DFT results

crystal & space group & system & measured & functional & result \\
\hline
β-plumbous oxide & Pbcm, #57 & - & refractive index 2.61 (mineral optics) & HSE06+BSE & reflectivity at 589 nm 24.65 %; index of refraction at 589 nm 2.972 \\
Zr$_3$Pd$_3$Al$_2$Ga & Amm2, #38 & - & - & MN15-L & reflectivity at 589 nm 58.83 %; index of refraction at 589 nm 3.525; extinction coefficient at 589 nm 3.711; index of refraction at 193 nm 1.337; extinction coefficient at 193 nm 2.108 \\
H$_2$Ca$_2$O$_3$ & P$\bar{3}$m1, #164 & under uniaxial strain of -1.6% in the [11$\bar{2}$0] direction & - & HSE06+BSE & reflectivity at 589 nm 8.763 %; index of refraction at 589 nm 1.841 \\
SrW$_2$O$_6$ & C2/m, #12 & - & - & DFT (r2SCAN) & reflectivity at 589 nm 17.80 %; index of refraction at 589 nm 2.417; extinction coefficient at 589 nm 0.294; index of refraction at 193 nm 1.716; extinction coefficient at 193 nm 1.058 \\
Ta$_4$NbGa$_3$ & I4/mmm, #139 & - & - & DFT (LDA) & reflectivity at 589 nm 53.80 %; index of refraction at 589 nm 3.195; index of refraction at 193 nm 1.719; extinction coefficient at 193 nm 2.370 \\
Cu$_2$CdSnS$_4$ (copper cadmium tin sulphide) & Pmm2, #25 & constrained to the Cu$_2$CdSnSe$_4$ lattice & - & DFT-PBEsol & reflectivity at 589 nm 20.52 %; index of refraction at 589 nm 2.343; extinction coefficient at 589 nm 0.784; index of refraction at 193 nm 1.883; extinction coefficient at 193 nm 1.699 \\
P (elemental phosphorus) & P4$_2$/mnm, #136 & - & P (white, I-43m): refractive index 2.144 (at 589 nm, 298 K) & v2-sregTM & reflectivity at 589 nm 66.82 %; index of refraction at 589 nm 3.912; extinction coefficient at 589 nm 4.799; index of refraction at 193 nm 1.078; extinction coefficient at 193 nm 2.332 \\
InGa$_2$NAsP & Pm, #6 & - & - & MS0 & reflectivity at 589 nm 28.55 %; index of refraction at 589 nm 3.245; extinction coefficient at 589 nm 0.382; index of refraction at 193 nm 1.741; extinction coefficient at 193 nm 2.459 \\
Ti$_5$Si$_3$ (pentatitanium trisilicide) & P6$_3$/mcm, #193 & - & - & mBEEF & reflectivity at 589 nm 57.12 %; index of refraction at 589 nm 3.164; extinction coefficient at 589 nm 3.490; index of refraction at 193 nm 2.192; extinction coefficient at 193 nm 2.218 \\
Hf$_4$ZrRh & P4/mmm, #123 & under uniaxial strain of -1% in the [001] direction & - & DFT-PBEsol & reflectivity at 589 nm 55.21 %; index of refraction at 589 nm 3.178; extinction coefficient at 589 nm 3.305; index of refraction at 193 nm 1.348; extinction coefficient at 193 nm 2.355 \\
Pt$_5$ZnAl$_2$ & Cmmm, #65 & - & - & DFT-PBEsol & reflectivity at 589 nm 57.59 %; index of refraction at 589 nm 3.884; extinction coefficient at 589 nm 3.575; index of refraction at 193 nm 2.017; extinction coefficient at 193 nm 1.765 \\
In$_5$GaAs$_3$Sb$_3$ & Pmm2, #25 & - & - & DFT-PBEsol & reflectivity at 589 nm 41.44 %; index of refraction at 589 nm 3.905; index of refraction at 193 nm 0.787; extinction coefficient at 193 nm 2.130 \\
SnPtNi$_6$ & P4/mmm, #123 & - & - & SOGGA & reflectivity at 589 nm 68.06 %; index of refraction at 589 nm 2.164; extinction coefficient at 589 nm 4.134; index of refraction at 193 nm 1.423; extinction coefficient at 193 nm 1.978 \\
TaTi$_3$C$_2$Ge$_2$ & Pmm2, #25 & - & - & DFT (r2SCAN) & reflectivity at 589 nm 47.04 %; index of refraction at 589 nm 3.610; extinction coefficient at 589 nm 2.452; index of refraction at 193 nm 1.612; extinction coefficient at 193 nm 2.418 \\
TaS$_2$ (tantalum disulphide) & R$\bar{3}$m, #166 & - & - & rev-vdW-DF2 & reflectivity at 589 nm 30.89 %; index of refraction at 589 nm 1.507; extinction coefficient at 589 nm 1.561; index of refraction at 193 nm 2.477; extinction coefficient at 193 nm 2.177 \\
CsAgCdSe$_2$ & I$\bar{4}$m2, #119 & constrained to the CsAgCdTe$_2$ lattice & - & GW (G₀W₀@r²SCAN) & reflectivity at 589 nm 17.63 %; index of refraction at 589 nm 2.426; extinction coefficient at 589 nm 0.209; index of refraction at 193 nm 2.228; extinction coefficient at 193 nm 1.384 \\